DFT results

1. tetragonal ordered Cd0.2Zn0.8O (space group I-4m2), substitutional gallium impurity at the cadmium site, 1 in every 5 substituted: hybrid DFT (HSE06) theoretical maximum gap around the Fermi energy 1.749 eV, theoretical energy gap between occupied and unoccupied states 0.000 eV
2. orthorhombic ordered Cd0.4Zn0.6S0.6Se0.4 (space group Imm2), neutral selenium vacancy (next to 4 Zn), calculated in a cell of 30 atoms: HISS theoretical maximum gap around the Fermi energy 2.513 eV, theoretical energy gap between occupied and unoccupied states 2.513 eV
3. orthorhombic ordered In0.25Ga0.25Al0.5P (space group Amm2), substitutional titanium impurity at the indium site, 1 in every 4 substituted: hybrid DFT (HSE06) (remark: doubtful) theoretical maximum gap around the Fermi energy 1.533 eV
4. orthorhombic Ag3VSe4 (space group Pmn21), substitutional molybdenum impurity at the vanadium site, 1 in every 4 substituted: DFT (r2SCAN) theoretical maximum gap around the Fermi energy 0.282 eV, theoretical energy gap between occupied and unoccupied states 0.000 eV
5. KBS2 (space group R-3c), Cs substituting for K, 1 in 6: DFT-LDA theoretical maximum gap around the Fermi energy 2.639 eV, theoretical energy gap between occupied and unoccupied states 2.639 eV
6. monoclinic LaCuO3 (space group P21/c): r2SCANh theoretical maximum gap around the Fermi energy 2.188 eV, theoretical energy gap between occupied and unoccupied states 2.188 eV
7. Ba2FeNbO6 (space group Fm-3m): revPBE0 (remark: not the ground state) theoretical maximum gap around the Fermi energy 3.440 eV, theoretical energy gap between occupied and unoccupied states 3.440 eV, maximum spin magnetic moment on a single atom 4.240 μB
8. Ca2PbI6 (space group P-31m), neutral Ca vacancy, 27-atom cell: r2SCAN+D3(BJ) theoretical maximum gap around the Fermi energy 3.598 eV, theoretical energy gap between occupied and unoccupied states 0.000 eV
9. Na2BeS2 (space group C2/c), N substituting for S, 1 in 12: DFT (r2SCAN) (remark: doubtful) theoretical maximum gap around the Fermi energy 2.662 eV
10. InAl2P3 (space group R3), neutral P vacancy (site 4 of 4), 48-atom cell: r2SCAN+D3(BJ)-ATM theoretical maximum gap around the Fermi energy 1.132 eV, theoretical energy gap between occupied and unoccupied states 0.000 eV
11. monoclinic Ge2Si5 (space group C2/m), substitutional gallium impurity at the silicon site (site 3 of 5), 1 in every 30 substituted: DFT (r2SCAN) theoretical maximum gap around the Fermi energy 0.660 eV, theoretical energy gap between occupied and unoccupied states 0.000 eV
12. scheelite scandium vanadate, substitutional ruthenium impurity at the scandium site, 1 in every 10 substituted: hybrid DFT (HSE06) theoretical maximum gap around the Fermi energy 2.142 eV, theoretical energy gap between occupied and unoccupied states 2.142 eV, total spin moment per cell 1 μB, maximum spin magnetic moment on a single atom 0.731 μB; vs measured: undoped ScVO4 (I41/amd): optical gap = 3.49 eV (77 K, lowest band of the luminescence excitation spectrum)
13. cadmium tin phosphide chalcopyrite: DD-RSH-CAM theoretical maximum gap around the Fermi energy 1.084 eV, theoretical energy gap between occupied and unoccupied states 1.084 eV; vs measured: band gap = 1.23 eV (77 K, direct, A transition, photoluminescence)
14. orthorhombic barium zincate (space group Pnma), substitutional nitrogen impurity at the oxygen site (3-fold site), 1 in every 16 substituted: hybrid DFT (HSE06) (remark: doubtful) theoretical maximum gap around the Fermi energy 1.943 eV
15. orthorhombic Mg2ZnO3 (space group Cmmm), neutral oxygen vacancy (site 2 of 4), calculated in a cell of 48 atoms: hybrid DFT (HSE06) theoretical maximum gap around the Fermi energy 3.143 eV, theoretical energy gap between occupied and unoccupied states 3.143 eV
16. RbKAuP (space group Amm2): vdW-DF2 theoretical maximum gap around the Fermi energy 0.893 eV, theoretical energy gap between occupied and unoccupied states 0.893 eV